Computed values

At the MS1 level, BiTe (space group P4/mmm, tetragonal) shows a formation enthalpy of -0.06 eV/atom. As measured, BiTe (P-3m1) has a formation enthalpy of -34 kJ/mol (298 K, EMF of concentration cells).
At the PET-OMat-S (machine-learned potential) level, Ta2TiSi3C6 (space group P3m1, trigonal) shows an elastic stiffness constant C44 of 43.33 GPa, a VRH Poisson's ratio of 0.314, a polycrystalline longitudinal sound velocity of 6.747 km s⁻¹, a S-wave velocity of the polycrystalline material of 3.514 km s⁻¹ and a Debye characteristic temperature from elastic data of 508.5 K.
At the r2SCAN level, MnFeCo2Ni4 (space group Pmm2, orthorhombic) (-4.5% biaxial strain in the (001) plane) shows an electronic DOS in a window of about ±0.2 eV centered on the Fermi energy of 0.563 states/eV per atom, a spin polarisation near the Fermi level of -46.25 %, a largest local magnetic moment (spin contribution) of 3.541 Bohr magnetons, a strain energy of 33.13 meV/atom and an average in-plane stress (tensile positive) of -13.47 GPa.
At the MACE-MPA-0 (machine-learned potential) level, Na4Y2ScInS8 (space group C2/m) shows a formation enthalpy of -1.57 eV/atom.
According to PBEsol, In3Ga4AlP8 (space group Pm) has a calculated bandgap energy of 0.81 eV.
At the r²SCAN+D3(BJ) level, Te (space group P41, tetragonal) shows a calculated smallest valence-to-conduction band gap at the same k-point of 0.664 eV. Experimentally, Te (P3121) has a band gap of 0.33 eV (0 K).
According to HSE06, Ru2Co3PtAl6 (space group P4/mmm, tetragonal) has an electronic DOS in a window of about ±0.4 eV centered on the Fermi energy of 0.312 states/eV per atom, a spin polarisation near the Fermi level of -11.66 % and a largest local magnetic moment (spin contribution) of 1.373 Bohr magnetons.
At the TASK level, NaLiZnS2 (space group P3m1, trigonal) shows an electron effective mass of 0.29 mₑ.